Computed values

## InScN2 (I-42d)
DFT-LDA results
average volume per atom: 14.5 Å³ per atom

## trigonal Hf3Nb3Al2C4 (P-3m1), ε_[0001] = -1.5%, uniaxial
revPBE results
average DOS within approximately ±0.4 eV of the Fermi level: 0.321 states/eV per atom

## rhombohedral Bi2FeAlO6 (R3)
LAK results
remark: not the ground state
net magnetization: 0.50 μ_B/atom

## hexagonal Mn3Sn (P6_3/mmc)
LAK results
computed E_gap: 0.00 eV

## monoclinic VTiNbO6 (Cm)
r2SCAN meta-GGA results
remark: doubtful: it includes the strain energy of another functional's geometry
ΔH_f: -2.96 eV atom⁻¹

## EuTiO3 (Pm-3m)
MACE-MPA-0 (machine-learned potential) results
ΔH_f: -3.29 eV atom⁻¹

## monoclinic Ga2AlBN4 (Cm), at p = 6 GPa
rVV10 results
remark: doubtful
harmonic average of the effective mass of holes over crystal directions: 1.136 m₀

## SnCdSe2, 2D sheet, uniaxial strain of +3% parallel to the shortest primitive vector
HSE06@PBE results
computed E_gap: 1.79 eV

## Ti2Sn2S7Se, sheet, +1.6% uniaxial strain along a shortest lattice vector
DFT-LDA results
average DOS within approximately ±0.2 eV of the Fermi level: 0.155 states/eV per atom
in-plane uniaxial stress (+ tensile, − compressive): 1.001 N/m

## hexagonal MnRhGe (P-62m), -3% axial strain along [1-100] at fixed cross-section
GGA-PBEsol results
average nearest-neighbor distance: 2.467 Å
shortest Rh–X distance (X in the first shell): 2.394 Å
largest Rh–ligand distance in the first coordination shell: 2.428 Å

## BaReO3 (Pm-3m)
GGA-PBE results
lattice parameter a: 4.047 Å
volumetric mass density: 9.307 g/cc
average nearest-neighbor distance: 2.191 Å
shortest Re–X distance (X in the first shell): 2.024 Å
largest Re–ligand distance in the first coordination shell: 2.024 Å

## Ca4ZnO5 (R-3m)
GGA-PBEsol results
computed direct band gap: 3.326 eV

## tetragonal NaMgAs (P4/nmm), -2.25% isotropic strain within the (001) plane
r2SCAN+rVV10 results
average volume per atom: 21.8 Å³ per atom
observed: unstrained NaMgAs (P4/nmm): volume = 23.26 Å³/atom (diffraction)

## In4Se3S, 2D sheet
PBE+D3(BJ) results
harmonic average of the effective mass of holes over crystal directions: 3.796 m₀

## trigonal LaYSc2O6 (P-3m1)
MACE-MPA-0 (machine-learned potential) results
elastic modulus C44: 78.71 GPa
Poisson's ratio ν_H in the Hill approximation: 0.310
longitudinal wave velocity of the polycrystalline aggregate: 6.884 km/s
v_t (polycrystal): 3.614 km/s
Debye temperature (elastic): 493.1 K

## CsCl-type CsI (Pm-3m), at 2 GPa
PBEsol+D3(BJ) results
computed E_gap: 3.65 eV
observed: CsI (Pm-3m) at ambient pressure: band gap = 6.4 eV (host lattice of activated phosphor)